formula & space group & system & method & remark & volume [Å³/atom] & measured \\
\hline
MnRhNiAl & Pmmm, orthorhombic & - & LDA & - & 12.2 & - \\
Ga$_3$B$_5$N$_6$Sb$_2$ & Pm, monoclinic & - & r2SCAN+rVV10 & - & 13.4 & - \\
Cd$_2$Pd$_6$B & Fm$\bar{3}$m, cubic & - & GGA-PBEsol & - & 14.7 & - \\
MgHg$_2$Zn$_3$Te$_6$ & Pmm2, orthorhombic & at 1 GPa & HSE & - & 31.1 & - \\
orthorhombic ZnGeN$_2$ & Pna2$_1$, orthorhombic & - & r²SCAN & - & 11.4 & volume = 11.40 Å³/atom (diffraction) \\
ScTaCoSi$_2$ & C2/m, monoclinic & - & GGA-PBEsol & - & 14.5 & - \\
Pt$_5$NiSnSi$_2$ & I$\bar{4}$m2, tetragonal & - & GGA-PBEsol & - & 16.0 & - \\
Hg$_2$Cd$_6$S$_7$Se & P3m1, trigonal & ε$_{biax}$ = +1% in the (11$\bar{2}$0) plane & PET-OMAD-S (machine-learned potential) & - & 25.5 & - \\
B2 VRu & Pm$\bar{3}$m, cubic & at 4 GPa & r²SCAN & - & 13.1 & VRu (Pm-3m) at ambient pressure: volume = 13.37 Å³/atom (diffraction) \\
AgTlO2 & R-3m & +1.2% biaxial strain in the (11-20) plane & r²SCAN & - & 16.5 & - \\
Pd$_2$Pt$_6$Si & Immm, orthorhombic & -0.5% strain applied along the [010] axis & r²SCAN & - & 14.9 & - \\
CrCuAl & I4mm, tetragonal & - & LAK & not the ground state; doubtful & 12.8 & - \\
CaCoNiGe$_2$ & I$\bar{4}$m2, tetragonal & ε$_{biax}$ = -3% in the (001) plane & PET-OMat-S (machine-learned potential) & - & 16.1 & - \\
Li$_2$CuSbS$_4$ & Pc, monoclinic & - & CHGNet 0.3.0 (machine-learned potential) & - & 21.4 & - \\
orthorhombic FeSi$_2$ & - & ε$_{biax}$ = -1.5% in the (100) plane & PET-MAD-S 1.6 (machine-learned potential) & - & 11.8 & unstrained FeSi2 (Cmce): volume = 12.54 Å³/atom (diffraction) \\
Li$_3$PSe$_4$ & Pmn2$_1$, orthorhombic & ε$_{biax}$ = -1.6% in the (010) plane & GGA-PBEsol & - & 22.3 & - \\
HMnOI & Pmc2$_1$, orthorhombic & ε$_{biax}$ = -1% in the (010) plane & r²SCAN & - & 16.7 & - \\
Y$_2$Hf$_3$N$_4$ & P$\bar{3}$m1, trigonal & - & PET-OMat-S (machine-learned potential) & - & 14.2 & - \\
ScPb$_2$NbO$_6$ & Amm2, orthorhombic & - & r²SCAN & - & 14.0 & - \\
AgInS$_2$ & R$\bar{3}$m, rhombohedral & at 4 GPa & vdW-DF2 & - & 21.2 & AgInS2 (R-3m) at ambient pressure: volume = 19.76 Å³/atom (diffraction) \\
In3Ga3S2Te4 & Cm & - & rev-vdW-DF2 & - & 30.8 & - \\
FeCo$_2$Ni & I$\bar{4}$m2, tetragonal & ε$_{biax}$ = +1.6% in the (001) plane & SevenNet-0 (machine-learned potential) & - & 11.2 & - \\
Mn$_2$Co$_3$Si & P6$_3$/mmc, hexagonal & - & PET-OMat-S (machine-learned potential) & - & 11.9 & - \\
Mn$_5$Co$_6$Ge & Immm, orthorhombic & -1% strain applied along the [001] axis & PET-OMat-S (machine-learned potential) & - & 11.5 & - \\
AcInOSe$_2$ & P4/nmm, tetragonal & - & GGA-PBEsol & - & 23.6 & - \\
AuS & P2$_1$/c, monoclinic & - & r2SCAN+D3(BJ) & - & 20.3 & - \\
In$_3$PAs$_2$ & Imm2, orthorhombic & - & LDA & - & 26.9 & - \\
KGaS$_2$ & C2, monoclinic & - & PET-MAD-S 1.6 (machine-learned potential) & - & 30.7 & - \\
BeCd$_3$S$_4$ & I$\bar{4}$2m, tetragonal & -1% strain applied along the [110] axis & HSE & - & 22.0 & - \\
MgZn$_3$SeTe$_3$ & Amm2, orthorhombic & - & MACE-MPA-0 (machine-learned potential) & - & 29.5 & - \\
Ga$_4$NP$_3$ & P3m1, trigonal & -1% strain applied along the [1$\bar{1}$00] axis & GGA-PBEsol & - & 17.8 & - \\
CrSn$_{12}$ & Im$\bar{3}$, cubic & - & AM05 & - & 25.4 & - \\